Calculated properties

PBE+rVV10L predicts that germanium-site indium (site 2 of 2) in Ge2Si3C3Sn2 (R3m) (12.5% In) has a density of states within about 0.4 eV of the Fermi level of 0.120 states/eV per atom.
optB88-vdW gives Nb2CP (P6_3/mmc) a density of states within about 0.4 eV of the Fermi level of 0.347 states/eV per atom.
r²SCAN predicts that Ga substituting for Sb (6-fold site) in CaSb2 (P21/m) (1 in 16) has a density of states within about 0.4 eV of the Fermi level of 0.201 states/eV per atom.
GGA-PBE gives IrPd (P4/mmm) a density of states within about 0.4 eV of the Fermi level of 1.383 states/eV per atom, a Drude plasma energy (mean over directions) of 7.433 eV, a Drude plasma energy (in the basal plane) of 7.517 eV, a Drude plasma energy (along c) of 7.261 eV, a resistivity times mean free path, ρλ (mean over directions) of 5.008 10⁻¹⁶ Ω m² and a resistivity times mean free path, ρλ (in the basal plane) of 5.065 10⁻¹⁶ Ω m².
r²SCAN gives IrNiCuAl3 (P4mm) a density of states within about 0.4 eV of the Fermi level of 0.246 states/eV per atom.
r²SCAN gives hafnium-site zirconium in HfVSi (P4/nmm) (25% Zr) a density of states within about 0.4 eV of the Fermi level of 0.452 states/eV per atom.
GGA-PBE predicts that CaMnSi (P4/nmm) has a density of states within about 0.4 eV of the Fermi level of 0.710 states/eV per atom, a spin polarisation near the Fermi level of -20.04 % and a largest spin moment on one atom of 2.111 μB. As measured, CaMnSi (P4/nmm) has an ordered moment of 3.27 μB (powder, for Mn, neutron diffraction).
GGA-PBEsol gives WCrSi4 (C2/m) a density of states within about 0.4 eV of the Fermi level of 0.178 states/eV per atom.
LDA predicts that Nb2VSi6 (C222) has a density of states within about 0.4 eV of the Fermi level of 0.371 states/eV per atom.
GGA-PBEsol gives nickel-site palladium (6-fold site) in Hf4Ni7Ge6 (Im-3m) (7.14% Pd) a density of states within about 0.4 eV of the Fermi level of 0.722 states/eV per atom.
LDA gives a neutral zirconium-on-titanium antisite defect (site 2 of 3) in ordered Zr0.25Ti0.75Si (Pm) (32-atom cell) a density of states within about 0.4 eV of the Fermi level of 0.396 states/eV per atom.
TPSS predicts that PbSi2Ge3 (Cm) has a density of states within about 0.4 eV of the Fermi level of 0.092 states/eV per atom.
GGA-PBEsol gives a neutral zirconium vacancy (site 1 of 3) in Hf2Zr3VN6 (C2) (36-atom cell) a density of states within about 0.4 eV of the Fermi level of 0.318 states/eV per atom, a spin polarisation near the Fermi level of -0.24 %, a net spin moment of the cell of 2.706 μB and a largest spin moment on one atom of 1.081 μB.
r²SCAN predicts that a neutral S-on-W antisite in WTaS4 (P-3m1) (48-atom cell) has a density of states within about 0.4 eV of the Fermi level of 0.398 states/eV per atom.
r²SCAN gives TaZr3Si4 (Pm) a density of states within about 0.4 eV of the Fermi level of 0.338 states/eV per atom.
GGA-PBE predicts that rhodium-site palladium in RhPt2 (P-3m1) (under +1.5% of biaxial strain in the (0001) plane ({111} on the underlying cubic axes), 25% Pd) has a density of states within about 0.4 eV of the Fermi level of 1.665 states/eV per atom.